Calculated properties

Calculations on Mn3Fe3BP2 (space group P-62m) with DFT-r2SCAN yield an energy of formation of -0.5 eV per atom.

With r2SCAN+rVV10, we obtain for monoclinic MgAl2SiN4 (space group P2_1) a net moment of 0.0 μB per atom.

Calculations on the (10-3) surface of TiS3 (space group P21/m) with r2SCAN+rVV10 yield a surface energy of 0.3 J/m².

With r2SCAN+rVV10, we obtain for orthorhombic AlSiO2(AsO4) (space group P2_12_12_1) an electrons' distance to the next band at their edge of 0.65 eV, a holes' least distance to the next band, among the states near their edge of 0.00 eV, a hole mass in the lightest direction of 9.34 mₑ, a hole mass in the heaviest direction of 49.86 mₑ, a distance from the holes' edge to the other spin's of 0.00 eV and a holes' distance to the next band at their edge of 0.03 eV.

Calculations on hexagonal ZnTa4S8 (space group P6_3/mmc) with DFT-r2SCAN yield an energy of formation of -1.2 eV per atom.

Calculations on the (111) surface of VNi20Al2B6 (space group Fm-3m) with DFT-r2SCAN yield an adsorption energy of H by r2SCAN of -0.65 eV, an adsorption energy of OH by r2SCAN of -0.58 eV and an adsorption energy of H less that of OH by r2SCAN of -0.07 eV.

Calculations on CsSc12Hf8B4S18 (space group Pmm2) with DFT-PBEsol yield an energy of formation of -1.7 eV per atom.

With DFT-r2SCAN, we obtain for the (110) surface of Cu3NbO4 (space group I-42m) a surface energy of 0.2 J/m².

With DFT-r2SCAN, we obtain for monoclinic HoCuO2 (space group P2_1/c) an energy of formation of -2.6 eV per atom.

With r2SCAN+rVV10, we obtain for LiYS2 (space group Pmmn) a density of 3.26 g/cm³ and a cohesive energy of 5.15 eV/atom.

Calculations on YAlHf2O7 (space group Cmcm) with DFT-HSE06 yield a theoretical band gap of 5.4 eV.

Calculations on SrHfTeO6 (space group P312) with DFT-HSE06 yield a theoretical band gap of 4.7 eV.

Calculations on tetragonal Ni2Pt8Cu3Zn2Al (space group P4/mmm) with DFT-r2SCAN yield a density of 15.43 g/cm³, an energy above competing phases of 15 meV/atom, a cohesive energy of 4.98 eV/atom and a states at Fermi level of 0.48 per eV per atom.

Calculations on orthorhombic VRu2Ir (space group Cmcm) with DFT-r2SCAN yield a largest atomic moment of 0.53 μB, a magnetisation of 0.08 T, a size of the spin polarisation at Fermi level of 8 % and a lead of parallel spins over the best other order of 12 meV per magnetic atom.

With DFT-r2SCAN, we obtain for cubic B7AsO12 (space group P2_13) a shear modulus of 3 GPa and a Young's modulus of 9 GPa.

With DFT-r2SCAN, we obtain for tetragonal Ba3TiS5 (space group I4/mcm) a volume of 28 Å³ per atom. Experimentally, it has a volume of 27.40 Å³/atom (diffraction).

With optB86b-vdW, we obtain for rhombohedral Cs2La2AsS2 (space group R-3m) an energy of formation of -1.6 eV per atom.

Calculations on monoclinic Sr7Si21N32 (space group Pm) with DFT-r2SCAN yield a bulk modulus of 169 GPa.

Calculations on monoclinic ZnFe2O4 (space group P2_1/m) with r2SCAN+U yield a density of 4.32 g/cm³ and an energy above competing phases of 73 meV/atom. When ZnFe2O4 (spinel, Fd-3m) is measured, the density is 5.33 g/cm³ (X-ray density).

With r2SCAN+D4, we obtain for triclinic YAlI2Br4 (space group P-1) a net moment of 0.0 μB per atom.

With DFT-r2SCAN, we obtain for the (101) surface of BaVO3Br (space group Pnma) an ionization potential of 7.4 eV.

With r2SCAN+rVV10, we obtain for monoclinic NaSr3AlAs2Se2 (space group P2/m) a shear modulus of 31 GPa and a Young's modulus of 76 GPa.

With DFT-HSE06, we obtain for rhombohedral LaNdO3 (space group R3c) (remark: 4f levels left out) a theoretical band gap of 5.2 eV.

With DFT-r2SCAN, we obtain for CoSe (space group R3m) a largest atomic moment of 1.18 μB, a magnetisation of 0.00 T, a size of the spin polarisation at Fermi level of 0.00 % and a lead of parallel spins over the best other order of -19 meV per magnetic atom.